At the r2SCAN level, monoclinic Ba1 Bi1 Cu1 Se3 (P2_1/m, monoclinic) shows a computed energy gap of 0.83 eV.
At the r2SCAN+SOC level, L12 CrPt3 shows a computed energy gap of 0.00 eV.
At the r2SCAN level, hexagonal Eu1 Hg3(0001) (P6_3/mmc, hexagonal) (7.6 Å thick film) (remark: not the ground state) shows a computed energy gap of 0.00 eV.
According to HSE06, orthorhombic Mg1 Ni2 Zr1(0 1 0) (Amm2, orthorhombic) (8.4 Å thick film) has a computed energy gap of 0.00 eV.
At the HSE06 level, monoclinic Cr1 V8 W3 (C2/m, monoclinic) shows a computed energy gap of 0.00 eV.
According to HSE06, La4Fe2AlGaC2 (I4/mmm) has a computed energy gap of 0.00 eV.
According to HSE06, monoclinic Ba2 Bi1 Cu2 S5(0 1 0) (C2/m, monoclinic) (4.0 Å thick film) has a computed energy gap of 0.00 eV.
According to HSE06, MnCoFe6Pt2Ni6 (Cm) has a computed energy gap of 0.00 eV.
According to HISS+SOC, tetragonal Ni1 Ru1 Si2 Sr1(1 0 0) (I-4m2, tetragonal) (6.0 Å thick film) has a computed energy gap of 0.00 eV.
At the r2SCAN level, rhombohedral Ir3 Sn2 Ti2(11-20) (R3m, rhombohedral) (4.4 Å thick film) shows a computed energy gap of 0.00 eV.
At the HSE06+D3(BJ) level, AuN2Te (P-1) shows a computed energy gap of 1.49 eV.
At the PBEsol+DMFT level, WMo2O6 (P42/mnm) shows a computed energy gap of 0.00 eV.
According to PBEsol, monoclinic Li2 S3 Te1(0 0 1) (P2_1/c, monoclinic) (11.5 Å thick film) has a computed energy gap of 0.99 eV. Measurements on bulk Li2 S3 Te1 (P21/c) find an optical gap of 1.95 eV (at an unstated temperature, from the optical absorption spectrum).
At the r2SCAN level, monoclinic O6 Pb2 Ru1 Sr1(0 0 1) (P2_1/c, monoclinic) (8.3 Å thick film) shows a computed energy gap of 0.00 eV.
At the MS0 level, orthorhombic Ir1 Mo1 Ti3(0 0 1) (Cmcm, orthorhombic) (8.8 Å thick film) shows a computed energy gap of 0.00 eV.
According to HSE06, a (110)-oriented film of K2 Li2 Sn1 Te4 (thickness ≈ 9 Å, indices referred to the ordered cell) has a computed energy gap of 2.23 eV.
At the HISS level, rhombohedral Ni3 Pt1(10-10) (R-3m, rhombohedral) (6.0 Å thick film) shows a computed energy gap of 0.00 eV.
At the r2SCAN level, the (10-10) surface of YbPdPb (P-62m) (6.8 Å film) shows a computed energy gap of 0.00 eV.
At the r2SCAN+D3(BJ) level, hexagonal K1 O2 Sc1(11-20) (P6_3/mmc, hexagonal) (8.0 Å thick film) shows a computed energy gap of 2.90 eV.
At the HSE06 level, NaLa2TlSe2S2 (P2/m) shows a computed energy gap of 2.10 eV.
According to HISS, rhombohedral Ag2 Ca1 Ga1(10-10) (R-3m, rhombohedral) (3.9 Å thick film) has a computed energy gap of 0.00 eV.
According to rev-vdW-DF2, rhombohedral Ag1 In1 Pd2 Sc4 (R-3m, rhombohedral) has a computed energy gap of 0.00 eV.
At the HISS level, monoclinic As1 Se3 Tl1 (P2_1, monoclinic) shows a computed energy gap of 1.48 eV.
At the HSE06 level, monoclinic Ag2 Ge1 Hg1 S3 Se1(0 1 0) (Cm, monoclinic) (11.9 Å thick film) shows a computed energy gap of 1.81 eV.